crystal & space group & observed & theory & atomic volume [Å^3/atom] \\
\hline
cubic TiTaFeIr intermetallic & F-43m, no. 216 & - & MACE-MPA-0 (machine-learned potential) & 15.0 \\
SrCrF6 & R-3m & volume 12.52 Å³/atom (diffraction) & MACE-MPA-0 (machine-learned potential) & 13.7 \\